With PBE+U, we obtain for EuRu4Sb12 in Im-3 a unit cell dimension a of 9.401 Å. Experiment gives it a = 9.282 Å (filled skutterudite).

Calculations on trigonal MoWN2 in P-3m1, No. 164 with DFT (PBE) yield a unit cell dimension a of 2.859 Å, a c of 5.745 Å, a calculated density of 12.57 g/cm^3, a mean nearest-neighbour distance of 2.185 Å, a d_min(W–first shell) of 2.182 Å and a maximum first-shell W–neighbour separation r_max of 2.182 Å.

Calculations on Cs2NaAlH6 in Fm-3m with DFT (PBEsol) yield a unit cell dimension a of 8.464 Å, a calculated density of 3.525 g/cm^3 and a mean nearest-neighbour distance of 2.101 Å.

Calculations on tetragonal La2NiIn5Ga5 in I-4m2, No. 119 with DFT (PBE) yield a unit cell dimension a of 4.611 Å, a c of 29.14 Å, a calculated density of 6.749 g/cm^3 and a mean nearest-neighbour distance of 2.775 Å.

With DFT (r2SCAN), we obtain for Ru3SiGe4 in P3m1 (-1.5% biaxial strain in the (0001) plane) a unit cell dimension a of 3.840 Å, a c of 10.89 Å, a calculated density of 7.423 g/cm^3, a mean nearest-neighbour distance of 2.413 Å, a d_min(Si–first shell) of 2.374 Å and a maximum first-shell Si–neighbour separation r_max of 2.574 Å.

With DFT (PBEsol), we obtain for tetragonal NbO2 in I41/a, No. 88 a unit cell dimension a of 9.600 Å, a c of 5.990 Å, a calculated density of 6.012 g/cm^3, a mean nearest-neighbour distance of 1.949 Å, a d_min(Nb–first shell) of 1.927 Å and a maximum first-shell Nb–neighbour separation r_max of 2.162 Å. When NbO2 (tetragonal, I41/a) is measured, the density is 5.9 g/cm³ (theoretical density).

Calculations on tetragonal Gd2Cu6P5 in I4/mmm, No. 139 with PBE+U yield a unit cell dimension a of 3.831 Å and a c of 27.63 Å.

Calculations on monoclinic Ge2In2STe4 in Cm, No. 8 with DFT (r2SCAN) yield a unit cell dimension a of 13.52 Å, a length of lattice vector b of 5.894 Å, a c of 9.425 Å, a calculated density of 5.650 g/cm^3, a mean nearest-neighbour distance of 2.690 Å and a β angle of the conventional unit cell of 134.1 deg.

With DFT (PBE), we obtain for HoMn6Al6 in Immm a unit cell dimension a of 5.112 Å, a length of lattice vector b of 8.505 Å and a c of 8.670 Å.

Calculations on orthorhombic Ni3B2MnO8 in Pmc21, No. 26 with PBE+U yield a unit cell dimension a of 3.074 Å, a length of lattice vector b of 9.432 Å and a c of 9.255 Å.

With DFT (PBEsol), we obtain for tetragonal TiCoCu2 in P4mm, No. 99 (under biaxial strain of +0.5% in the (001) plane) a unit cell dimension a of 3.053 Å, a c of 5.226 Å, a calculated density of 7.973 g/cm^3, a mean nearest-neighbour distance of 2.456 Å, a d_min(Cu–first shell) of 2.459 Å and a maximum first-shell Cu–neighbour separation r_max of 3.053 Å.

With DFT (PBE), we obtain for hexagonal Ba2Hf2Se3Te3 in P-6m2, No. 187 (at a pressure of 1 GPa) a unit cell dimension a of 7.488 Å, a c of 6.465 Å, a calculated density of 6.619 g/cm^3, a mean nearest-neighbour distance of 2.946 Å, a d_min(Hf–first shell) of 2.674 Å and a maximum first-shell Hf–neighbour separation r_max of 3.371 Å.

With DFT (PBEsol), we obtain for InAlSb2 in R3m a unit cell dimension a of 4.484 Å, a c of 21.97 Å, a calculated density of 5.018 g/cm^3, a mean nearest-neighbour distance of 2.707 Å, a d_min(In–first shell) of 2.783 Å and a maximum first-shell In–neighbour separation r_max of 2.820 Å.

Calculations on monoclinic TiTa2IrCo8 in Cm, No. 8 (under biaxial strain of +2% in the (001) plane) with DFT (PBE) yield a unit cell dimension a of 9.121 Å, a length of lattice vector b of 5.301 Å, a c of 6.247 Å, a calculated density of 11.80 g/cm^3, a mean nearest-neighbour distance of 2.548 Å and a d_min(Ta–first shell) of 2.553 Å.

With DFT (r2SCAN), we obtain for cubic Li2AuSn in F-43m, No. 216 a unit cell dimension a of 6.475 Å, a calculated density of 8.063 g/cm^3 and a mean nearest-neighbour distance of 2.804 Å. Experimentally, it has a = 6.438 Å (diffraction).

Calculations on alpha-Ta (at a pressure of 10 GPa) with DFT (PBE) yield a unit cell dimension a of 3.267 Å, a calculated density of 17.23 g/cm^3, a mean nearest-neighbour distance of 2.830 Å, a d_min(Ta–first shell) of 2.830 Å, a maximum first-shell Ta–neighbour separation r_max of 2.830 Å and a volumetric change of -4.575 %. Experiment gives Ta (Im-3m) at ambient pressure a density of 16600 kg/m³ (at STP). Experiment gives Ta (body-centered cubic, Im-3m) at ambient pressure a = 3.303 Å (293 K).

Calculations on Ge2Si in Pm with DFT (r2SCAN) yield a unit cell dimension a of 5.575 Å, a length of lattice vector b of 3.955 Å, a c of 11.86 Å, a calculated density of 4.404 g/cm^3, a mean nearest-neighbour distance of 2.400 Å and a β angle of the conventional unit cell of 90.01 deg.

With DFT (PBE), we obtain for monoclinic TaMoN2 in C2/m, No. 12 (-1.6% [010] uniaxial strain) a unit cell dimension a of 12.63 Å, a length of lattice vector b of 2.863 Å, a c of 7.684 Å, a calculated density of 12.12 g/cm^3, a mean nearest-neighbour distance of 2.190 Å and a d_min(Ta–first shell) of 2.180 Å.

With DFT (r2SCAN), we obtain for SnSb2Se2Te2 in R-3m (+0.8% biaxial strain in the (0001) plane) a unit cell dimension a of 4.292 Å, a c of 37.91 Å, a calculated density of 6.388 g/cm^3, a mean nearest-neighbour distance of 2.978 Å, a d_min(Sb–first shell) of 3.003 Å and a maximum first-shell Sb–neighbour separation r_max of 3.200 Å.

Calculations on monoclinic Pd3Ni5 in P2/m, No. 10 with DFT (PBEsol) yield a unit cell dimension a of 4.399 Å, a length of lattice vector b of 2.625 Å, a c of 8.570 Å, a calculated density of 10.52 g/cm^3, a mean nearest-neighbour distance of 2.517 Å and a β angle of the conventional unit cell of 102.2 deg.

Calculations on monoclinic Ga8Se5S3 in Cm, No. 8 (under biaxial strain of -3.6% in the (100) plane) with r2SCAN+D3(BJ) yield a unit cell dimension a of 32.93 Å, a length of lattice vector b of 3.557 Å, a c of 6.154 Å, a calculated density of 4.914 g/cm^3, a mean nearest-neighbour distance of 2.349 Å and a d_min(S–first shell) of 2.301 Å.

Calculations on trigonal Ca3SnI8 in P3m1, No. 156 with rev-vdW-DF2 yield a unit cell dimension a of 4.469 Å, a c of 27.94 Å, a calculated density of 4.310 g/cm^3 and a mean nearest-neighbour distance of 3.149 Å.

Calculations on ZrHfO4 in P-4m2 with DFT (PBE) yield a unit cell dimension a of 3.605 Å, a c of 5.255 Å, a calculated density of 8.113 g/cm^3 and a mean nearest-neighbour distance of 2.072 Å.

With rev-vdW-DF2, we obtain for AlB2N3 in Fmm2 (at 1.5 GPa) a unit cell dimension a of 2.677 Å, a length of lattice vector b of 6.476 Å, a c of 14.31 Å, a calculated density of 2.427 g/cm^3, a mean nearest-neighbour distance of 1.495 Å and a d_min(B–first shell) of 1.428 Å.